First-principles data

With r2SCAN, we obtain for La$_{5}$Pb$_{3}$Cl (space group P6$_{3}$/mcm) a volume of 32 Å3/atom.
Calculations on Pd with PBEsol yield a volume of 15 Å3/atom. In the lab, Pd (Fm-3m) shows a volume of 14.71 Å³/atom (diffraction).
With PBEsol, we obtain for Y$_{2}$NBr$_{3}$ (space group Ibam) (at 3 GPa) a volume of 22 Å3/atom.
With SCAN, we obtain for BiTaSe$_{4}$ (space group Cm) a volume of 27 Å3/atom.
Calculations on wurtzite CdS with LDA yield a volume of 24 Å3/atom. In the lab, it shows a volume of 25.12 Å³/atom (diffraction).
With PET-OMat-S (machine-learned potential), we obtain for ZrTaN$_{2}$ (space group P-3m1) a volume of 12 Å3/atom.
Calculations on BaCoOSe (space group Cmcm) ((001)-plane biaxial strain: +1.2%) with PBEsol yield a volume of 20 Å3/atom.
With PBEsol+U, we obtain for HfSiO4 (space group Cmmm) a volume of 10 Å3/atom. Measurements on HfSiO4 (I41/amd) find a volume of 10.73 Å³/atom (diffraction).
With PET-OMat-S (machine-learned potential), we obtain for trigonal LiNbO$_{3}$ a volume of 11 Å3/atom. In experiments on LiNbO3 (R3c), the volume is 10.62 Å³/atom (293 K, diffraction).
With PET-OMAD-S (machine-learned potential), we obtain for Ge$_{3}$Si$_{8}$C (space group Cm) a volume of 20 Å3/atom.
With PBEsol, we obtain for AuAg (space group P63/mmc) a volume of 20 Å3/atom.
Calculations on ilmenite NaSbO$_{3}$ (space group R-3) ((0001)-plane biaxial strain: -0.5%) with LDA yield a volume of 13 Å3/atom. In the lab, unstrained NaSbO3 (R-3) shows a volume of 12.92 Å³/atom (diffraction).
With PBE, we obtain for TiMoSi$_{4}$ (space group F222) (under uniaxial strain of +4.5% in the [001] direction) a volume of 14 Å3/atom.
With LDA, we obtain for PbCdTe$_{2}$ (space group R-3m) ((0001)-plane biaxial strain: -0.75%) a volume of 29 Å3/atom.
Calculations on TiMo$_{3}$Se$_{4}$Te$_{4}$ (space group P3m1) with PBE+D3(BJ) yield a volume of 22 Å3/atom.
Calculations on HgZn$_{5}$Se$_{6}$ (space group Pm) ((001)-plane biaxial strain: -1%) with Stillinger-Weber (force field) yield a volume of 23 Å3/atom.